First-principles data

At the DFT (PBEsol) level, SmSF (space group P4/nmm) (at 4 GPa) shows an atomic volume of 16.3 A^3/atom. Experimentally, SmSF (P4/nmm) at ambient pressure has a volume of 17.29 Å³/atom (diffraction).